{"formula": "Zn5CdS4Se2", "sg": "P3m1", "case": "+1.12% shear strain between [11-20] and [1-100]", "xc": "DFT-HSE06", "computed smallest direct gap [eV]": 1.813, "energy relative to the unstrained cell [meV/atom]": 0.242, "shear stress [GPa]": 0.317}
{"formula": "wurtzite gallium(III) phosphide", "case": "+3.6% biaxial strain in the (10-10) plane, other dimensions held", "xc": "DFT-PBEsol", "computed smallest direct gap [eV]": 1.064, "measured": "GaP (P63mc): band gap 2.19 eV (nanostructure, film, 10 K, photoluminescence excitation)"}
{"formula": "Mg2ZnO3", "sg": "P-6m2", "xc": "DFT-HSE06", "computed smallest direct gap [eV]": 4.216}
{"formula": "ZnLiKSe2", "sg": "I-4m2", "xc": "SOGGA", "computed smallest direct gap [eV]": 1.879}
{"formula": "cuprite dicopper oxide", "case": "+1.5% uniaxial strain along [110]", "xc": "B3LYP", "computed smallest direct gap [eV]": 2.496, "measured": "unstrained Cu2O (cuprite, Pn-3m): band gap 2.17 eV (single crystal, 1.2 K, optical absorption)"}
{"formula": "Cs2LiGaCl6", "sg": "P-3m1", "xc": "DFT-HSE06", "computed smallest direct gap [eV]": 4.935}
{"formula": "SnIrZrLi", "sg": "F-43m", "xc": "MS2", "computed smallest direct gap [eV]": 2.060}
{"formula": "SnGe2STe2", "sg": "P3m1", "case": "at 2 GPa", "xc": "DFT-PBEsol", "computed smallest direct gap [eV]": 0.212}
{"formula": "GeSi2", "sg": "P2/m", "xc": "DFT-PBEsol", "computed smallest direct gap [eV]": 0.506}
{"formula": "ordered MgBr0.5I1.5", "sg": "Pm", "case": "-3% uniaxial strain along [010]", "xc": "HSE06+D3", "computed smallest direct gap [eV]": 4.479, "energy relative to the unstrained cell [meV/atom]": 4.679, "uniaxial stress, positive in tension [GPa]": -1.499}
{"formula": "cubic strontium dichloride", "xc": "evGW0@r2SCAN", "computed smallest direct gap [eV]": 8.610, "measured": "band gap 7.5 eV (Cl K and L2)"}
{"formula": "ScIn4GaN6", "sg": "C2/m", "xc": "RS-DDH", "computed smallest direct gap [eV]": 1.352}
{"formula": "CsTaF6", "sg": "Fm-3m", "xc": "TM", "computed smallest direct gap [eV]": 6.516}
{"formula": "SnSrN2", "sg": "I-42d", "case": "on the lattice of CaSnN2", "xc": "SOGGA", "computed smallest direct gap [eV]": 1.617}
{"formula": "potassium chloroplatinite (K2PtCl4)", "sg": "P4/mmm", "xc": "DFT-HSE06", "computed smallest direct gap [eV]": 3.387}
{"formula": "lutetium orthoniobate (LuNbO4)", "sg": "I41/amd", "case": "at 6 GPa", "xc": "DFT-PBEsol", "computed smallest direct gap [eV]": 3.975}
{"formula": "AuSiAs", "sg": "R3m", "case": "+3% uniaxial strain along [11-20], other dimensions held", "xc": "WC", "computed smallest direct gap [eV]": 1.151}
{"formula": "La2Sc2InN5", "sg": "R3m", "case": "on the lattice of Y2Sc2InN5", "xc": "rVV10", "computed smallest direct gap [eV]": 0.421}
{"formula": "antimony(III) sulfide (Sb2S3)", "sg": "P21/c", "case": "-0.8% biaxial strain in the (010) plane", "xc": "r2SCAN+D4", "computed smallest direct gap [eV]": 1.823, "measured": "unstrained Sb2S3 (Pnma): smallest direct gap 1.72 eV (single crystal, optical absorption)"}
{"formula": "Sn3CdO4", "sg": "Amm2", "case": "-1% biaxial strain in the (001) plane", "xc": "HSE06+D3(BJ)", "remark": "doubtful", "computed smallest direct gap [eV]": 1.859}
{"formula": "ordered Sr0.5Ca0.5Bi2O4", "sg": "Cm", "case": "+1.2% biaxial strain in the (100) plane", "xc": "HSE06+D3(BJ)", "computed smallest direct gap [eV]": 3.851}
{"formula": "ScSeCl", "sg": "F-43m", "xc": "DFT-HSE06", "computed smallest direct gap [eV]": 2.388, "median energy of the optical transitions [eV]": 5.382}
{"formula": "CdLiRbS2", "sg": "I-4m2", "xc": "evGW0@r2SCAN", "computed smallest direct gap [eV]": 3.660}
{"formula": "scandium oxysulphide (Sc2O2S)", "sg": "P-3m1", "xc": "DD-RSH-CAM", "computed smallest direct gap [eV]": 4.454}
{"formula": "IrCdRbH6", "sg": "F-43m", "xc": "DFT-r2SCAN", "computed smallest direct gap [eV]": 3.140}
{"formula": "BaSr2Ca2O5", "sg": "C2/m", "xc": "DFT-HSE06", "computed smallest direct gap [eV]": 4.563}
{"formula": "Ga2AsSb", "sg": "Cm", "xc": "CAM-B3LYP", "computed smallest direct gap [eV]": 2.995, "measured": "GaAs0.5Sb0.5 (alloy, F-43m): band gap 0.81 eV"}
{"formula": "PbNaSeCl", "sg": "R3m", "xc": "MS2", "computed smallest direct gap [eV]": 2.257}
{"formula": "LiScSn2O6", "sg": "R3", "case": "+2.4% uniaxial strain along [0001]", "xc": "DFT-HSE06", "computed smallest direct gap [eV]": 4.330, "energy relative to the unstrained cell [meV/atom]": 4.117, "uniaxial stress, positive in tension [GPa]": 4.825}
{"formula": "PtSr2O4", "sg": "Cmmm", "xc": "GW (G0W0 from HSE06)", "computed smallest direct gap [eV]": 3.881}
{"formula": "ordered Cd0.75Zn0.25S", "sg": "Amm2", "xc": "LDA+SOC", "computed smallest direct gap [eV]": 0.931}
{"formula": "bismuth tetratitanate (Bi2Ti4O11)", "sg": "C2/m", "xc": "CAM-B3LYP", "computed smallest direct gap [eV]": 7.056}